Computed values

SCAN run on orthorhombic NbTa2Ge6 in No. 21, (001) face, 20.3 Å film finished: density of electronic states g(E) within roughly 0.2 eV on either side of the Fermi level = 0.551 states/eV per atom
optB88-vdW run on RhPb2 in I4/mcm, (101) surface, 4.4 Å film finished: density of electronic states g(E) within roughly 0.2 eV on either side of the Fermi level = 0.832 states/eV per atom
DFT-PBE run on β-AlGaO3 finished: E_form = -2.4 eV/atom
DFT-PBE run on trigonal Zn2CdO3 in No. 156 finished: cell parameter a = 3.368 angstrom, unit-cell edge length c = 8.443 angstrom, ρ = 5.830 g/cm³, mean nearest-neighbor separation = 2.024 angstrom, minimum atomic pair distance r_min = 1.968 angstrom
PET-OMAD-S (machine-learned potential) run on η-Zn2Mg in No. 194, Pb_{Mg}, 1 in 12 finished: substitutional energy = 0.9 eV
HSE03 run on tetragonal ScHfN2 in No. 123 finished: calculated band gap = 0.0 eV
DFT-r2SCAN run on tetragonal AlCo2Nb in No. 123, (110) face, 3.9 Å film finished: density of electronic states g(E) within roughly 0.2 eV on either side of the Fermi level = 0.958 states/eV per atom
DFT (LDA) run on bcc Mo, (110) face, 8.9 Å film finished: workfunction = 5.2 eV [measured: work function 4.95 eV ((110) face)]
DFT-r2SCAN run on monoclinic ordered AlP0.25As0.25Sb0.5 in No. 8, (010) face, 6.2 Å film finished: mean nearest-neighbor separation = 2.454 angstrom, height difference between the highest and lowest nuclei in the film = 4.920 angstrom, minimum atomic pair distance r_min = 2.317 angstrom
PBE+D3(BJ) run on monoclinic VInSe4 in No. 10, 2D form, 1 layer finished: mean nearest-neighbor separation = 2.539 angstrom, thickness excluding van der Waals radii = 3.194 angstrom, cell parameter a = 3.473 angstrom, length of lattice vector b = 6.538 angstrom
PET-MAD-S 1.6 (machine-learned potential) run on InGa2PSb2 in P3m1, neutral Ga vacancy (next to 3 P and 1 Sb), 24-atom cell, from the pure elements finished: formation energy E_f = 1.8 eV
DFT-PBEsol run on LuTlPI in R3m, sheet, 3 layers finished: calculated band gap = 0.5 eV